Simulation summary

1. In4Ga6ScAlN12 [Cm]: PBE alloy formation enthalpy from the Pm parent compounds In2Ga3AlN6 and In2Ga3ScN6 1.135 meV atom⁻¹
2. MgZn2O3 [P3m1], Ni substituting for Zn (site 1 of 2), 12.5% Ni: PBEsol0 (remark: doubtful: the moment doesn't fit the electron count, so bands are partly filled on this k-mesh) calculated largest gap near E_F 2.102 eV, calculated HOMO-LUMO gap 0.000 eV, net spin magnetization integrated over the cell 2.25 μ_B, maximum local spin moment 1.736 μ_B [expt.: MgZn2O3 (alloy, P63mc): band gap = 3.99 eV (film, optical transmission)]
3. W4S7Se [P3m1], Ta(W) defect (site 1 of 4), sublattice concentration 1/16: PBE+D3(BJ) unit-cell edge length a 3.182 Å, lattice parameter c 24.27 Å, mean dopant–neighbour distance over the 6 closest atoms 2.434 Å, lattice volume change on a per-atom basis 0.131 %
4. YBi2O4Cl [P4/mmm], I(Cl) defect, sublattice concentration 1/4: PBEsol calculated largest gap near E_F 1.218 eV, calculated HOMO-LUMO gap 1.218 eV [expt.: YBi2O4Cl (P4/mmm): optical gap = 2.5 eV (from a Tauc plot that assumes an indirect gap, at an unstated temperature, by diffuse reflectance, on a powder)]